Calculated properties

Q: What does r²SCAN+U give for NiCo2Cl6 in P-3m1?
A: The volume is 21.8 Å^3/atom.

Task: estimate the r²SCAN+rVV10 result for SnZnTl2Se4 in P4_2/mcm.
Answer: volume 27.1 Å^3/atom

Q: What does r2SCAN meta-GGA give for Al2Co4TaHf in R-3m?
A: The volume is 13.2 Å^3/atom.

Q: What does r2SCAN meta-GGA give for RhMnLaSi2 in I-4m2?
A: The volume is 17.8 Å^3/atom.

Q: What does r2SCAN meta-GGA give for BiAcTe in I4/mmm?
A: The volume is 35.7 Å^3/atom.

Task: estimate the r2SCAN meta-GGA result for Ni4ZrB in P6/mmm.
Answer: volume 11.5 Å^3/atom

Task: estimate the r2SCAN meta-GGA result for Ag3LaF12 in Im-3.
Answer: volume 12.9 Å^3/atom

Experimentally, Ga2Se3 (Cc) has a volume of 24.56 Å³/atom (diffraction).
Task: estimate the DFT (PBE) result for monoclinic Ga2Se3.
Answer: volume 26.2 Å^3/atom

Task: estimate the r²SCAN+D3 result for Cu6I5Br in P3m1.
Answer: volume 25.4 Å^3/atom

Task: estimate the r²SCAN+rVV10 result for Pb3Te2Se in Imm2.
Answer: volume 32.7 Å^3/atom

Task: estimate the r²SCAN+rVV10 result for SnTl2Sb2Te6 in P-3.
Answer: volume 35.5 Å^3/atom

Q: What does r2SCAN meta-GGA give for Pt2Yb5 in C2/c?
A: The volume is 26.7 Å^3/atom.

Measurements on SnFe (P6/mmm) find a volume of 18.15 Å³/atom (diffraction).
Task: estimate the DFT (PBE) result for kagome SnFe in P6/mmm.
Answer: volume 18.0 Å^3/atom

Q: What does r²SCAN+rVV10 give for CaSrLi2H6 in Fm-3m?
A: The volume is 10.1 Å^3/atom.

Q: What does r²SCAN+rVV10 give for RhAl3O6 in R32?
A: The volume is 9.0 Å^3/atom.

Q: What does DFT (PBE) give for YAlMoO6 in P21?
A: The volume is 15.8 Å^3/atom.